{"compound": "ZrPo", "space_group": "P6₃/mmc", "system": "+1.5% uniaxial strain along [1-100]", "method": "HSE", "atomic volume [Å^3/atom]": 25.7, "expt.": "unstrained ZrPo (P63/mmc): volume = 24.30 Å³/atom (diffraction)"}
{"compound": "fluorite-type AuIn₂", "method": "SCAN", "atomic volume [Å^3/atom]": 22.7, "expt.": "volume = 22.91 Å³/atom (diffraction)"}
{"compound": "chalcopyrite CdSiAs₂", "system": "-1.5% biaxial strain in the (100) plane", "method": "HSE", "atomic volume [Å^3/atom]": 23.6}
{"compound": "YCuO₃", "space_group": "R3̄c", "system": "+1.6% biaxial strain in the (0001) plane", "method": "HSE12s", "atomic volume [Å^3/atom]": 10.6}
{"compound": "NaMnO₂", "space_group": "P2/c", "system": "+1.5% uniaxial strain along [001]", "method": "GGA-PBEsol", "atomic volume [Å^3/atom]": 10.7, "expt.": "unstrained NaMnO2 (C2/m): volume = 10.70 Å³/atom (diffraction)"}
{"compound": "NaGeBiTe3", "space_group": "P3m1", "method": "HSE", "atomic volume [Å^3/atom]": 30.9}
{"compound": "Co₅Fe", "space_group": "Cmmm", "method": "r²SCAN+rVV10", "atomic volume [Å^3/atom]": 10.9}
{"compound": "SnGeSe₃", "space_group": "P3̄1m", "method": "r²SCAN+rVV10", "atomic volume [Å^3/atom]": 25.9}
{"compound": "Ti₈Ru₃Cu₅", "space_group": "P4mm", "method": "HSE", "atomic volume [Å^3/atom]": 14.4}
{"compound": "Ca₆Cd₂N", "space_group": "Fm3̄m", "system": "-1% biaxial strain in the (111) plane", "method": "BEEF-vdW", "atomic volume [Å^3/atom]": 29.1}
{"compound": "TaNbZn6", "space_group": "P4/mmm", "method": "SevenNet-l3i5 (machine-learned potential)", "atomic volume [Å^3/atom]": 15.3}
{"compound": "C₆H₈FNTe₂", "space_group": "P4₁", "method": "r²SCAN+D3(BJ)-ATM", "atomic volume [Å^3/atom]": 11.7}
{"compound": "TiVCSi", "space_group": "P3̄m1", "method": "HSE", "atomic volume [Å^3/atom]": 11.8}
{"compound": "GdMnRuGe₂", "space_group": "I4̄m2", "system": "+1% biaxial strain in the (001) plane", "method": "GGA-PBEsol", "atomic volume [Å^3/atom]": 17.2}
{"compound": "CuAgIrBr₆", "space_group": "R3", "system": "-1.2% biaxial strain in the (0001) plane", "method": "rVV10", "atomic volume [Å^3/atom]": 25.3}
{"compound": "CSi4", "space_group": "Imm2", "method": "PET-OMAD-S (machine-learned potential)", "atomic volume [Å^3/atom]": 15.4}
{"compound": "In₂SSe₂", "space_group": "Immm", "method": "GGA-PBEsol", "atomic volume [Å^3/atom]": 24.5}
{"compound": "Ru6Al5Si", "space_group": "Cmmm", "method": "GGA-PBEsol", "atomic volume [Å^3/atom]": 13.0}
{"compound": "V₃Fe", "space_group": "Pm3̄n", "method": "r²SCAN", "atomic volume [Å^3/atom]": 12.3}
{"compound": "C₁₄H₁₄N₄O₄", "space_group": "P1̄", "method": "r²SCAN+D3(BJ)", "atomic volume [Å^3/atom]": 9.1, "expt.": "volume = 9.93 Å³/atom (298 K, diffraction)"}
{"compound": "Co₂AgS₄", "space_group": "Fd3̄m", "system": "at 5 GPa", "method": "GGA-PBEsol", "atomic volume [Å^3/atom]": 15.2}
{"compound": "In₅Al₃P₄Sb₄", "space_group": "R3m", "system": "+1.6% biaxial strain in the (0001) plane", "method": "r²SCAN", "atomic volume [Å^3/atom]": 28.8}
{"compound": "MoReGaC", "space_group": "P3̄m1", "method": "GGA-PBEsol", "atomic volume [Å^3/atom]": 12.7}
{"compound": "NaS₈", "space_group": "Cm", "system": "at 1.5 GPa", "method": "GGA-PBEsol", "atomic volume [Å^3/atom]": 22.0}